{"compound": "hexagonal PrPdSn", "space_group": "P6̄2m, no. 189", "method": "HSE06", "D(E) averaged from about 0.2 eV below to about 0.2 eV above EF [states/eV per atom]": 0.211, "spin polarization near the Fermi level [%]": 14.70, "max. atomic spin moment ms [Bohr magnetons]": 2.024}
{"compound": "TiMoCN", "space_group": "R-3m", "system": "on the lattice of TiNbCN", "method": "PBEsol", "D(E) averaged from about 0.2 eV below to about 0.2 eV above EF [states/eV per atom]": 0.529}
{"compound": "rhombohedral Bi₂Se₂Te", "space_group": "R3m, no. 160", "method": "r²SCAN+D4", "volume [Å³ per atom]": 31.1, "measured": "Bi2Se2Te (R-3m): volume = 29.43 Å³/atom (diffraction)"}
{"compound": "trigonal SrMgCu₂Zn₂", "space_group": "P3̄m1, no. 164", "method": "PBEsol", "formation enthalpy [eV/atom]": -0.15}
{"compound": "NiPdZn2As2", "space_group": "P-4m2", "system": "+0.75% uniaxial strain along [100]", "method": "HSE06", "volume [Å³ per atom]": 16.2}
{"compound": "Pd2RhAl", "space_group": "P4/mmm", "method": "PBEsol", "second-order elastic constant C13 [GPa]": 173.8, "second-order elastic constant C33 [GPa]": 272.6, "second-order elastic constant C44 [GPa]": 106.9, "Poisson's ratio (Hill)": 0.342, "longitudinal acoustic velocity (polycrystalline average) [km/s]": 5.491, "speed of sound (shear waves, polycrystal) [km/s]": 2.693}
{"compound": "PdHgS2", "space_group": "P3m1", "method": "PBEsol", "second-order elastic constant C11 [GPa]": 89.47, "second-order elastic constant C12 [GPa]": 59.82, "second-order elastic constant C13 [GPa]": 43.91, "second-order elastic constant C33 [GPa]": 52.21, "second-order elastic constant C44 [GPa]": 0.40}
{"compound": "rhombohedral Nb₂AsP", "space_group": "R3m, no. 160", "method": "PBEsol", "lowest zone-center optical phonon frequency (negative if imaginary) [cm⁻¹]": 158.4}
{"compound": "trigonal MgCd₂Zn₃S₆", "space_group": "P3m1, no. 156", "method": "mBEEF", "volume [Å³ per atom]": 22.3}
{"compound": "hexagonal WSi₂", "system": "+1.6% [112̄0] uniaxial strain, lateral dimensions fixed", "method": "PET-MAD-S 1.6 (machine-learned potential)", "E_strained − E_unstrained [meV per atom]": 4.473, "applied uniaxial stress (σ > 0 for tension) [GPa]": 6.567}
{"compound": "orthorhombic MgZn₂Cd₄O₇", "space_group": "Imm2, no. 44", "method": "r²SCAN", "average distance d_avg from Cd to the 4 nearest atoms [Å]": 2.192}
{"compound": "tetragonal SnGeTe₂", "space_group": "P4/mmm, no. 123", "method": "MACE-MPA-0 (machine-learned potential)", "highest Γ-point phonon frequency of the simulation cell [cm⁻¹]": 103.3}